Calculated properties

Calculations on Cr2 Cu1 S4 [P2/m] with PBEsol yield a volume of 15.6 Å³/atom. When Cr2 Cu1 S4 (Fd-3m) is measured, the volume is 16.88 Å³/atom (diffraction).
With MACE-MPA-0 (machine-learned potential), we obtain for N3 Ni1 Sr3 [Cmcm] a G_H of 28.96 GPa, a VRH Young's modulus of 74.83 GPa, an isotropic Poisson ratio (VRH) of 0.292, a longitudinal sound speed in the polycrystalline material of 4.521 km/s, a polycrystalline transverse sound velocity of 2.450 km/s and a Debye temperature from elastic constants of 311.3 K.
Calculations on Ag3 As1 Cd2 O6 [C2/m] with PBEsol yield a minimum optical phonon frequency ω_min at the Γ point (imaginary modes negative) of 28.37 cm⁻¹.
Calculations on Mg2Y2MnS6 [C2/m] with PBEsol yield a magnetic moment per atom of 0.45 μB/atom.
Calculations on Bi1 Ca2 In1 S5 [Cmc2_1] (pressure: 6 GPa) with HSE06 yield a distance from sulfur to the furthest atom in its first coordination sphere of 3.258 Å and a volume change of -9.434 %.
With r2SCAN+rVV10, we obtain for As2 Br2 S1 Se1 [Pm] a calculated band gap of 1.28 eV.
Calculations on C14H8ClNO2 [P2_12_12_1] (pressure: 3 GPa) with r2SCAN+D3(BJ) yield a distance from chlorine to the furthest atom in its first coordination sphere of 1.724 Å and a volume change of -13.86 %.
Calculations on SnClI [Pnma] with vdW-DF2 yield a bulk modulus of 12 GPa.
With HSE06, we obtain for Cu2 S4 Sn1 Zn1 [Pmn2_1] (pressure: 8 GPa) a distance from zinc to the furthest atom in its first coordination sphere of 2.292 Å and a volume change of -8.778 %.
With PBEsol, we obtain for ordered Hf0.8Zr0.2Mn [P4/mmm] (spin-restricted) a volume of 15.2 Å³/atom.
With LDA, we obtain for α-B (+0.8% equibiaxial strain in (11-20)) (remark: doubtful) an average electron effective mass of 0.74 mₑ. Measurements on unstrained B (β-rhombohedral, R-3m) find an electron mass of 4.5 m_e.
With r2SCAN, we obtain for Ba4 Cu2 O1 S5 [C2/m] (remark: doubtful: it includes the strain energy of another functional's geometry) a formation energy of -1.73 eV per atom.
With r2SCAN, we obtain for Ag7 Bi3 [C2/m] a Bi-site bond length averaged over the 12 nearest neighbours of 3.137 Å.
Calculations on B20 CoSi (+1% uniaxial strain parallel to [111]) with LDA yield a volume of 10.4 Å³/atom.
Calculations on Hf1 Pd4 Sn3 [R-3m] with r2SCAN yield a volume of 18.6 Å³/atom.
Calculations on Ba1 Hg4 Sr2 [Immm] with r2SCAN yield a volume of 33.0 Å³/atom.
Calculations on I4 Li2 Mg1 [Cmmm] with PBEsol yield a volume of 29.5 Å³/atom.
With PBEsol, we obtain for Al1 Cu8 [C2/m] (remark: doubtful) a DOS near E_F (about ±0.2 eV) of 0.303 states/eV per atom.
Calculations on Cu1 Mg2 Ru1 [P4/mmm] (+3% equibiaxial strain in (110)) with HISS yield a DOS near E_F (about ±0.2 eV) of 0.310 states/eV per atom, a mean magnitude of the group velocity on the Fermi surface of 5.879 10⁵ m/s, an E_strain of 15.11 meV/atom and a mean biaxial stress (tension positive) of 5.274 GPa.
Calculations on PbZn5Se6 [P3m1] with SevenNet-0 (machine-learned potential) yield a minimum optical phonon frequency ω_min at the Γ point (imaginary modes negative) of 16.37 cm⁻¹.
Calculations on In2Ga5PAs6 [R3m] with r2SCAN yield an average electron effective mass of 0.04 mₑ.
Calculations on Sn2SeTe [Cm] (-1% uniaxial strain along [100]) with HSE06 yield a calculated band gap of 0.77 eV.
With N12, we obtain for ordered GaSc0.5Al1.5N2P [Cm] (+2% biaxial (001) strain at constant perpendicular cell length) an E_strain of 9.065 meV/atom and a mean biaxial stress (tension positive) of 5.146 GPa.
Calculations on Rh3 Te4 [C2/m] with LDA yield a DOS near E_F (about ±0.2 eV) of 0.559 states/eV per atom.